Simulation summary

CsAu2F7 (space group C2/c); r²SCAN; atomic volume 18.9 A^3/atom
LiHgMoO4 (space group P-1, No. 2); PBEsol; atomic volume 15.0 A^3/atom
MnSbS2Cl (space group Pnma, No. 62); r2SCAN+rVV10; atomic volume 21.8 A^3/atom
TlAl3Te5 (space group P21, No. 4); r2SCAN+rVV10; atomic volume 33.4 A^3/atom
NiPdO3 (space group R-3); r2SCAN+U; atomic volume 10.3 A^3/atom
LuBN2 (space group I-42d, No. 122); r2SCAN+rVV10; atomic volume 9.2 A^3/atom
V2OF5 (space group Ima2); r2SCAN+U; atomic volume 17.0 A^3/atom
NaLiRu2O6 (space group R-3); r²SCAN; atomic volume 10.2 A^3/atom
FeZrTe (space group F-43m); PBE; atomic volume 18.8 A^3/atom
UTa4N5 (space group P63/mmc, No. 194); r²SCAN; atomic volume 11.3 A^3/atom
chromium trioxide (CrO3) (space group Ama2, No. 40); r2SCAN+U+rVV10; atomic volume 13.7 A^3/atom [experiment: volume = 14.71 Å³/atom (diffraction)]
KLaCu2Sb2 (space group P-3m1); LDA; atomic volume 25.2 A^3/atom
Mn5O6 (space group C2/m, No. 12); r²SCAN; atomic volume 11.2 A^3/atom
Ba2SrWO6 (space group C2/m, No. 12); r²SCAN; atomic volume 15.8 A^3/atom
CoFeF7 (space group P-1); r²SCAN; atomic volume 12.3 A^3/atom
B1 cesium fluoride; B3LYP; atomic volume 29.0 A^3/atom [experiment: volume = 27.11 Å³/atom (diffraction)]